Calculations on the lanthanum ruthenium copper antimonide La$_2$RuCuSb$_4$ [P-4m2, no. 115] (+0.5% biaxial strain in the (100) plane) with DFT-PBE yield an average volume per atom of 25.6 Å³/atom.
Calculations on TlGaSSe [P3m1, no. 156] with PBE+D3(BJ) yield an average volume per atom of 25.6 Å³/atom.
With DFT-PBEsol, we obtain for ordered Cd$_{0.5}$Zn$_{0.5}$SiO$_3$ [R3, no. 146] (+3% uniaxial strain along [1-100]) an average volume per atom of 9.9 Å³/atom.
With DFT-PBE, we obtain for S [Pm-3m] a density of states within about 0.2 eV of the Fermi energy of 0.442 states/eV per atom.
Calculations on wurtzite boron phosphide (at 10 GPa) with WC yield a frequency of the lowest Γ-point optical mode (negative values denote imaginary frequencies) of 202.6 1/cm.
With DFT-PBEsol, we obtain for ordered In$_{0.5}$Ga$_{0.25}$Al$_{0.25}$N [P2$_1$, no. 4] (+1.5% shear strain between [100] and [010]) a calculated lowest direct bandgap of 0.778 eV.
When SiC (P63mc) is measured, the formation enthalpy is -65.2 kJ/mol (6H, 298 K). With PET-OMat-S (machine-learned potential), we obtain for moissanite-6H (silicon carbide) (started as P63mc (form 2)) an E$_{form}$ of -0.26 eV atom⁻¹.
With DFT (LDA), we obtain for PbSnO2 [P4mm] a CBM effective mass of 0.25 m₀.
Experiment gives NbS2 (P63/mmc) at ambient pressure a band gap of 0 eV (a metal, no gap). With rev-vdW-DF2, we obtain for 2H-niobium disulfide (at 8 GPa) a calculated energy band gap of 0.00 eV.
Calculations on SnGe$_7$Si$_4$ [Cm, no. 8] with GFN1-xTB (tight binding) yield a frequency of the lowest Γ-point optical mode (negative values denote imaginary frequencies) of 37.64 1/cm.
Calculations on barium titanium sulfide [R3m, no. 160] with SCAN yield a hole effective mass (harmonic mean over directions) of 0.535 m₀, a G$_{VRH}$ of 34.47 GPa, a Young's modulus (Voigt–Reuss–Hill average) of 88.70 GPa, a ΔE (vs. Amm2 phase) of -1.19 meV/atom and a Poisson's ratio (Hill) of 0.287.
Calculations on Cd$_3$Se$_2$Te [P3m1, no. 156] (P3m1 order with 33% unlike pairs) with PET-OMat-S (machine-learned potential) yield an E$_{form}$ of -0.56 eV atom⁻¹.